Computed values

Formula & Space group & experimental value & Method & Volume [Å³ per atom] \\
\hline
intermetallic Li2RhAl & F-43m & volume 13.57 Å³/atom (diffraction) & r²SCAN & 13.2 \\
UTeO5 & Imma & UTeO5 (Pca21): volume 15.30 Å³/atom (diffraction) & r2SCAN+rVV10 & 16.1 \\
ordered LaI0.5Cl0.5O3 & P2_12_12 & - & r²SCAN & 16.5 \\
scandium platinum antimonide Sc5Pt2Sb & I4/mcm & - & r²SCAN & 21.1 \\
TlCuS & P4/nmm & - & r²SCAN & 21.3 \\
titanium indium nitride Ti3InN & Pm-3m & - & GGA-PBE & 14.8 \\
lanthanum ruthenium germanide LaRu3Ge2 & P6/mmm & - & r²SCAN & 17.5 \\
hafnium molybdenum oxide HfMo2O8 & P2_13 & - & r²SCAN & 17.4 \\